formula	space group	case	experiment	method	computed band gap [eV]
MgZnO2	P-4m2	at 4 GPa	Mg0.5Zn0.5O (alloy): band gap = 4.5 eV (film, metastable solid solution)	GGA-PBE	2.1
CsCl-type CsI	Pm-3m	-	band gap = 6.4 eV (host lattice of activated phosphor)	WC+SOC	3.3
hexagonal TeZn	P6_3mc, #186	under uniaxial strain of -3% in the [0001] direction	TeZn (P63mc): band gap = 2.3 eV (nanostructure, micro-photoluminescence of single nanowires at room temperature)	r²SCAN	1.6
ordered In0.625Al0.25Ga0.125Se	C2, #5	-	-	mBJ	0.2